crystal; symmetry; system; theory; cell volume per atom [Å^3/atom]; lab value
Cd2 S1 Te1; Pmn21, no. 31; at 1.5 GPa; Stillinger-Weber (force field); 28; -
Ga4NAs2Sb; I-42m; at 0.5 GPa; MACE-MPA-0 (machine-learned potential); 21; -
Au2 Hf1 In1; P4/mmm, no. 123; -; r2SCAN+SOC; 19; Au2 Hf1 In1 (Fm-3m): volume = 17.28 Å³/atom (diffraction)
Cu3 Mg2 Si1; R-3m, no. 166; -; DFT (PBEsol); 14; -
Y3PtZn2; P4/mmm; -; MACE-MPA-0 (machine-learned potential); 22; -
RbNa2TaSe4; I-42m; -; MACE-MPA-0 (machine-learned potential); 33; -
HfRhNiCu; Pmmm; -0.8% biaxial strain in the (001) plane; HSE06 hybrid DFT; 14; -
Cu3AsO2Se2; C2; -; r2SCAN+D3(BJ)-ATM; 16; -